{"formula": "LaSTe3Tl2Y", "sg": "Pm", "xc": "PBEsol", "remark": "doubtful", "one-third of the trace of the high-frequency dielectric tensor": 9.601, "n_∞ (orientational average)": 3.099}
{"formula": "ordered SrSe0.2S0.6Te0.2", "sg": "Cm", "xc": "PET-MAD-S 1.6 (machine-learned potential)", "transverse acoustic velocity v_T in polycrystalline form [km s⁻¹]": 2.717, "elastic Debye temperature θ_D [K]": 288.0}
{"formula": "RhSiY", "sg": "P4/nmm", "xc": "r²SCAN", "bulk modulus B_0 [GPa]": 112}
{"formula": "Ca3F3N", "sg": "P2_1/m", "xc": "HSE06", "V/N [Å3/atom]": 15.4}
{"formula": "AuIn2Pd", "sg": "P-3m1", "case": "-1.5% (0001) biaxial strain", "xc": "LDA+SOC", "calculated bandgap [eV]": 0.00}
{"formula": "Mo3NbW4", "sg": "Cm", "xc": "HSE06", "density of states within about 0.4 eV of the Fermi energy [states/eV per atom]": 0.354, "ΔE_mix vs. P21/m WMo and P21/m WNb [meV per atom]": -50.70}
{"formula": "N", "sg": "C2/c", "case": "at 6 GPa", "xc": "PBEsol+D3(BJ)", "calculated bandgap [eV]": 5.92, "experiment": "N2 (Pa-3): optical gap = 8.5 eV (film, 6 K, VUV absorption)"}
{"formula": "TiPtO4", "sg": "I41md", "xc": "PBEsol", "lowest optical-branch frequency at the BZ center (negative for an imaginary mode) [cm⁻¹]": 101.5}
{"formula": "WCoPtNi", "sg": "P-1", "xc": "r²SCAN", "V/N [Å3/atom]": 12.8}
{"formula": "AgAl2AuS4", "sg": "I-4", "xc": "N12", "remark": "doubtful: the cell and its end members may not have kept one structure", "ΔE_mix vs. I-42d AgAlS2 and I-42d AuAlS2 [meV per atom]": -0.922}
{"formula": "Ga3InNSb3", "sg": "P3m1", "xc": "PBEsol", "density of states within about 0.2 eV of the Fermi energy [states/eV per atom]": 0.266}
{"formula": "ordered Cd0.5Hg0.5S", "sg": "R3m", "case": "at 4.5 GPa", "xc": "HSE06", "lowest optical-branch frequency at the BZ center (negative for an imaginary mode) [cm⁻¹]": 19.75}
{"formula": "ZrMo2O8", "sg": "Pmn21", "case": "+2% uniaxial strain along [001], other dimensions held", "xc": "PBEsol", "remark": "without LO-TO splitting", "ω_max(Γ) [cm⁻¹]": 996}
{"formula": "PbS2", "sg": "Pnnm", "xc": "TM", "V/N [Å3/atom]": 27.5}
{"formula": "AuCd-type NbPt", "case": "uniaxial strain ∥ [001]: -0.8%", "xc": "r²SCAN", "longest center-to-vertex distance in the Pt coordination polyhedron [angstrom]": 2.898, "⟨ε_⊥⟩ [%]": 0.224}
{"formula": "dehydroxylated pyrophyllite (Al2Si4O11)", "sg": "P-1", "xc": "HSE06+D3(BJ)", "formation energy per atom [eV/atom]": -2.97}